Simulation summary

formula & symmetry & case & method & theoretical direct gap E$_{g}$,dir [eV] & observed \\
\hline
wurtzite aluminum antimonide & P6$_{3}$mc, hexagonal & - & r²SCAN & 1.328 & AlSb (F-43m): smallest direct gap 2.22 eV (300 K, optical) \\
CaCd2ZnO4 & Pm & +1.2% shear strain between [010] and [001] & HSE06@PBE & 2.010 & - \\
copper indium aluminum oxide (Cu$_{3}$In$_{2}$AlO$_{6}$) & C2/m, monoclinic & +1.5% (010) biaxial strain & GGA-PBE & 1.115 & - \\
gallium aluminum phosphide (Ga$_{2}$AlP$_{3}$) & Cc, monoclinic & [001] axis strained uniaxially by +0.75% & HSE06@PBE & 2.714 & - \\
potassium zinc oxide (K$_{2}$Zn$_{6}$O$_{7}$) & P4$_{2}$/mnm, tetragonal & -1.5% (100) biaxial strain & r²SCAN & 1.337 & - \\
Ge$_{2}$SiN$_{4}$ & Cc, monoclinic & -4.5% (010) biaxial strain, out-of-plane dimension fixed & PBE0@PBE & 5.403 & - \\
rhombohedral BaTiO3 & R3m & - & LDA & 2.992 & BaTiO3 (P4mm): smallest direct gap 3.05 eV (298 K, optical absorption) \\
copper tantalum oxide (CuTaO$_{3}$) & Cmcm, orthorhombic & - & HSE06 & 3.053 & CuTaO3 (R-3c): band gap 2.23 eV (powder, diffuse reflectance) \\